Hf2TaSe4Te2 (space group P3m1)
functional: rVV10
cell volume per atom: 27 Å³/atom

CaCo2Ge2 (space group I4/mmm)
functional: SevenNet-l3i5 (machine-learned potential)
cell volume per atom: 16 Å³/atom

BiSBr (space group P21/m), under biaxial strain of -1.6% in the (100) plane
functional: HSE06+D3
cell volume per atom: 31 Å³/atom
expt.: unstrained BiSBr (Pnma): volume 26.00 Å³/atom (diffraction)

NaGeCl3 (space group R3c)
functional: r2SCAN
cell volume per atom: 30 Å³/atom

ScSb3Se4TeS (space group Pm)
functional: vdW-DF-cx
cell volume per atom: 26 Å³/atom

Ta3TiVN5 (space group P3m1)
functional: r2SCAN
cell volume per atom: 10 Å³/atom

CaIrRuSi2 (space group I-4m2)
functional: PBEsol
cell volume per atom: 17 Å³/atom

NaLiCd3O4 (space group Cm)
functional: MACE-MPA-0 (machine-learned potential)
cell volume per atom: 15 Å³/atom

Au2Ni3AgIn2 (space group C222)
functional: r2SCAN
cell volume per atom: 15 Å³/atom

Zr2Se (space group P63/mmc)
functional: HSE06
cell volume per atom: 22 Å³/atom
expt.: Zr2Se (Pnnm): volume 19.98 Å³/atom (diffraction)

ZnCrO3 (space group R-3)
functional: HSE06
cell volume per atom: 10 Å³/atom

zincblende MgS
functional: PET-OMat-S (machine-learned potential)
cell volume per atom: 23 Å³/atom
expt.: MgS (Fm-3m): volume 17.61 Å³/atom (diffraction)

Ga2GeTe (space group I-42d), under biaxial strain of +1% in the (001) plane
functional: r2SCAN
cell volume per atom: 27 Å³/atom

In5As3SO2 (space group Pmm2)
functional: r2SCAN+rVV10
cell volume per atom: 26 Å³/atom

Li2TlAlSe4 (space group I-4), under biaxial strain of -1% in the (001) plane
functional: MS2
cell volume per atom: 25 Å³/atom

Mo3AlGa2Sb3 (space group Fmm2)
functional: r2SCAN
cell volume per atom: 17 Å³/atom